Calculated properties

Compound & Space group & System & observed & Method & Remark & Result \\
\hline
Ca6P3Br2Cl & P31m & - & - & DFT-PBEsol & doubtful & hole effective mass (harmonic mean over directions) 1.184 m₀ \\
Al$_{2}$B$_{2}$N$_{3}$Sb & P3m1 & external pressure of 20 GPa & - & DFT-PBEsol & - & V/N 10.0 Å3/atom \\
InGaAlP3 & Cm & +1.5% biaxial strain in the (100) plane, other dimensions held & - & DFT-r2SCAN & - & hole effective mass (harmonic mean over directions) 0.247 m₀ \\
rhombohedral chromium(III) sulfide & - & - & - & CHGNet 0.3.0 (machine-learned potential) & - & lowest optical phonon frequency at Γ (imaginary shown as negative) 130.0 cm^-1 \\
TiZrSi$_{4}$ & Amm2 & - & - & DFT-PBE & - & V/N 15.7 Å3/atom \\
CaCd2ZnO4 & Amm2 & - & - & DFT-PBEsol & - & V/N 15.3 Å3/atom \\
TaVSi4 & P2 & - & - & DFT-r2SCAN & - & ΔH$_{f}$ -0.44 eV per atom \\
rubidium azide & P4/mmm & - & RbN3 (I4/mcm): formation enthalpy -0.2929 kJ/mol (thermochemical measurement) & PET-OMAD-S (machine-learned potential) & - & ΔH$_{f}$ -0.24 eV per atom \\
Ge$_{2}$SbGaTe$_{5}$ & P3m1 & ε$_{biax}$ = +0.8% in the (0001) plane & - & DFT-PBE & - & DOS near E$_{F}$ (about ±0.2 eV) 0.256 states/eV per atom \\
Ga3ScO6 & R3 & - & - & DFT-HSE06 & - & calculated energy band gap 5.18 eV \\
demicheleite-(Cl) (bismuth sulfochloride) & - & - & volume 25.79 Å³/atom (diffraction) & PBE+D3(BJ) & - & V/N 25.2 Å3/atom \\
1T-tantalum diselenide & - & ε$_{biax}$ = -1.5% in the (0001) plane & unstrained TaSe2 (P63/mmc): volume 21.58 Å³/atom (diffraction) & r2SCAN+rVV10 & - & V/N 21.7 Å3/atom \\
Ga3TeSeS & - & freestanding sheet & - & DFT-PBE & - & ionization potential (IP) 5.40 eV \\
quartz (silica) & P3$_{2}$21 & ε$_{biax}$ = -1.6% in the (0001) plane & unstrained SiO2 (quartz, P3121): a = 4.913, c = 5.405 Å (298 K), density 2.6 g/cm³ (citrine variety) & DFT (LDA) & - & a-axis lattice constant 4.774 Å; c-axis lattice parameter 5.370 Å; density 2.824 g/cm3; mean distance to the closest neighbouring atom 1.602 Å; shortest O–neighbor distance in the first coordination shell 1.602 Å; first-shell O bond distance (max.) 1.608 Å \\
Al$_{3}$Fe & Pm-3m & (110) plane strained biaxially by -3.6%, remaining dimensions unchanged & - & DFT-PBE & doubtful & DOS near E$_{F}$ (about ±0.2 eV) 0.683 states/eV per atom; mean carrier speed at the Fermi energy 3.825 10⁵ m/s; energy difference ΔE with respect to the unstrained lattice 37.59 meV per atom; average in-plane normal stress (+ tensile, − compressive) -13.38 GPa \\
MgInAlO$_{4}$ & Imma & (001) plane strained biaxially by -2.25%, remaining dimensions unchanged & - & DFT-PBEsol & - & hole effective mass (harmonic mean over directions) 1.401 m₀; energy difference ΔE with respect to the unstrained lattice 13.38 meV per atom; average in-plane normal stress (+ tensile, − compressive) -8.480 GPa \\
h-boron nitride & - & - & band gap 6.4 eV (hexagonal, approximate) & DFT-PBE & - & calculated energy band gap 3.54 eV \\
Ga$_{2}$PAs & P3m1 & ε$_{biax}$ = +2.4% in the (0001) plane & - & GFN1-xTB (tight binding) & - & lowest optical phonon frequency at Γ (imaginary shown as negative) 59.94 cm^-1 \\
Pb$_{7}$S$_{4}$Se$_{3}$ & R-3m & - & - & LAK & - & calculated energy band gap 0.91 eV \\
NbV2ReS8 & P3m1 & - & - & PBE+D3(BJ) & - & ΔH$_{f}$ -0.88 eV per atom \\
TaNbN2 & P3m1 & at 2.5 GPa & - & DFT-r2SCAN & - & relative change in volume ΔV/V$_{0}$ -1.031 % \\
α-MnTe & P63/mmc & - & ordered moment 5 μB (NiAs type, for Mn) & DFT-PBEsol & - & mean carrier speed at the Fermi energy 2.952 10⁵ m/s; maximum spin magnetic moment on a single atom 4.019 μB \\
HfWV$_{2}$Si$_{4}$ & Pm & - & - & PET-OMat-S (machine-learned potential) & - & V/N 14.5 Å3/atom \\
K2TaNbO6 & Fm-3m & - & - & DFT (LDA) & doubtful: it includes the strain energy of another functional's geometry & relative energy vs. the Amm2 polymorph -4.54 meV per atom \\
K2Na3Ag3Se4 & Cm & +2% biaxial strain in the (001) plane, other dimensions held & - & DFT-PBE & - & effective mass of electrons 0.25 m₀ \\
chromium(III) fluoride & R-3c & - & - & DFT-PBEsol & - & calculated energy band gap 1.62 eV \\
Fe$_{3}$Ni$_{2}$ & P4/mmm & ε$_{biax}$ = +1.5% in the (100) plane & - & DFT-PBE & - & V/N 11.7 Å3/atom \\
GeSi$_{3}$O$_{8}$ & P2/m & - & - & DFT-PBE & - & V/N 8.5 Å3/atom \\
CsYMn2O6 & P-6m2 & - & - & SevenNet-l3i5 (machine-learned potential) & without LO-TO splitting & highest Γ-point phonon frequency 656 cm^-1 \\
NbP & I41md & +1.5% uniaxial strain along [001] & unstrained NbP (I41md): band gap 0 eV (a metal, no gap) & DFT-HSE06 & doubtful: the step to a band edge, which was taken from another method's bands, may not hold here & calculated energy band gap 0.00 eV \\
MnFeSiO$_{4}$ & P2$_{1}$2$_{1}$2$_{1}$ & - & - & PBE+U & - & a-axis lattice constant 4.934 Å; unit-cell parameter b 6.252 Å; c-axis lattice parameter 10.61 Å \\
NbSeTe & - & ultrathin sheet & - & DFT (LDA) & doubtful: it includes the strain energy of another functional's geometry & ΔH$_{f}$ -0.59 eV per atom \\